crystal; symmetry; case; theory; remark; result; lab value
Co₂PtSi₆; Immm; -; MACE-MPA-0 (machine-learned potential); -; minimum optical phonon frequency ω_min at the Γ point (imaginary modes negative) 83.73 cm^-1; -
PbSrHf₂O₆; P-6m2; -; HSE06; -; computed band-gap energy 3.92 eV; -
Ru3Cu2NiAl6; Cmmm; -1.2% uniaxial strain along [010]; r2SCAN; -; "first-shell Ru bond distance (max.) 3.018 angstrom; mean transverse normal strain 0.291 %"; -
CdZnSSe; Pmm2; +1.5% biaxial strain in the (100) plane; PBEsol; -; "lattice parameter a 3.951 angstrom; b lattice parameter 4.115 angstrom; lattice parameter c 5.874 angstrom; density ρ 5.022 g cm⁻³; average nearest-neighbour interatomic distance 2.433 angstrom; min. Cd–1NN distance 2.543 angstrom"; -
Sr₂HfSnO₆; P4/mmm; -; r2SCAN; doubtful: it includes the strain energy of another functional's geometry; ΔE_f -3.12 eV per atom; -
HfVO₄; Pmn2₁; -; LDA; doubtful: it includes the strain energy of another functional's geometry; ΔE_f -3.21 eV per atom; -
InTe; R3m; -; LDA; -; "G_Hill 14.74 GPa; Hill-averaged Young's modulus 37.52 GPa; second-order elastic constant C11 58.62 GPa; second-order elastic constant C12 19.78 GPa; second-order elastic constant C13 15.72 GPa"; -
Ga₄Al₄N₇P; Cm; -1.2% biaxial strain in the (010) plane; MACE-MPA-0+D3(BJ) (machine-learned potential); -; mean atomic volume 11.8 Å3/atom; -
Au₃Cu₄; Imm2; +2% biaxial strain in the (001) plane; PBEsol; doubtful; mean in-plane stress (negative in compression) 2.500 GPa; -
HTaO₃; R-3; -; PBEsol; without LO-TO splitting; top zone-centre optical mode 1292 cm^-1; -
SrPbSn₂O₆; Amm2; -; PBE+D3(BJ); -; computed smallest valence-to-conduction band gap at the same k-point 1.947 eV; -
Cd₂SnGeO₆; R3; on the lattice of Zn2SnGeO6; LDA; -; computed smallest valence-to-conduction band gap at the same k-point 2.309 eV; -
Mo₂SSe₃; -; atomically thin sheet, -0.75% biaxial strain in its plane; PBE; -; computed smallest valence-to-conduction band gap at the same k-point 1.547 eV; -
MgS; P6₃mc; -; CHGNet 0.3.0 (machine-learned potential); without LO-TO splitting; top zone-centre optical mode 277 cm^-1; MgS (Fm-3m): highest zone-centre phonon 240 cm⁻¹ (infrared spectroscopy)
SbNbS₄; P-6m2; -1% biaxial strain in the (0001) plane; MS2; -; N(E) within ~0.2 eV of E_F 0.593 states/eV per atom; -
Cu2Cr3O7; P21/m; -; r2SCAN; -; computed band gap on the k-point mesh, which may exceed the true gap (0 if below 0.1 eV) 0.00 eV; -
CdZnCl₄; -; atomically thin sheet, +1% biaxial strain in its plane; HSE06; -; computed smallest valence-to-conduction band gap at the same k-point 5.447 eV; -
Fe₄Co; Fmmm; +3% uniaxial strain along [100]; PBEsol; -; "first-shell Co bond distance (max.) 2.428 angstrom; mean transverse normal strain -1.040 %"; -
Ge2SbAlTe5; P3m1; +2% biaxial strain in the (0001) plane; r2SCAN0; -; computed smallest valence-to-conduction band gap at the same k-point 1.184 eV; -
MgGeN₂; P-6m2; -; PET-OMat-S (machine-learned potential); -; "G_Hill 65.36 GPa; Hill-averaged Young's modulus 169.5 GPa; second-order elastic constant C11 184.7 GPa; second-order elastic constant C12 137.1 GPa; second-order elastic constant C13 74.41 GPa; second-order elastic constant C33 315.9 GPa"; -
CaCu5-type LaCo5; P6/mmm; -; CHGNet 0.3.0 (machine-learned potential); -; mean atomic volume 14.5 Å3/atom; volume 14.96 Å³/atom (diffraction)
MnSnBi; Fmmm; -; PBEsol; -; "N(E) within ~0.2 eV of E_F 0.632 states/eV per atom; spin polarization P close to the Fermi level -19.00 %; highest spin moment of any atom 3.079 μB"; -
BaSrTi₂O₆; P4/mmm; -; rev-vdW-DF2; -; mean atomic volume 12.5 Å3/atom; -
TiBiFe2O6; R3; +4.5% biaxial strain in the (0001) plane; revTPSS; -; "N(E) within ~0.2 eV of E_F 0.524 states/eV per atom; spin polarization P close to the Fermi level -2.98 %; highest spin moment of any atom 3.685 μB"; -
MgZnTe₂; R-3m; -; rSCAN; doubtful; N(E) within ~0.2 eV of E_F 0.178 states/eV per atom; -
NbS2; P-3m1; +1% biaxial strain in the (0001) plane; GFN1-xTB (tight binding); -; mean atomic volume 15.5 Å3/atom; -
Li₄AgBr₅; I4/mmm; -; vdW-DF-cx; -; mean atomic volume 21.2 Å3/atom; -
YFeNi4Se8; F-43m; -; PBE+rVV10L; -; "N(E) within ~0.4 eV of E_F 0.636 states/eV per atom; spin polarization P close to the Fermi level 29.44 %; highest spin moment of any atom 2.932 μB"; -
Co₃NiSi₈; C2/m; +2% uniaxial strain along [100], other dimensions held; PBE; -; "N(E) within ~0.4 eV of E_F 0.288 states/eV per atom; E_strain 4.589 meV atom⁻¹; σ_uniaxial (tensile > 0) 5.705 GPa"; -
MnCoNi₂; Pmmm; -2.4% biaxial strain in the (001) plane; PBEsol; not the ground state; mean atomic volume 10.4 Å3/atom; -
SiO2; P6222; -; WC; doubtful: it includes the strain energy of another functional's geometry; relative total energy (Cc phase taken as zero) 10.41 meV atom⁻¹; -
NbW2Mo3S6Se6; P-62m; +3% uniaxial strain along [0001]; rev-vdW-DF2; -; "E_strain 2.020 meV atom⁻¹; σ_uniaxial (tensile > 0) 1.242 GPa"; -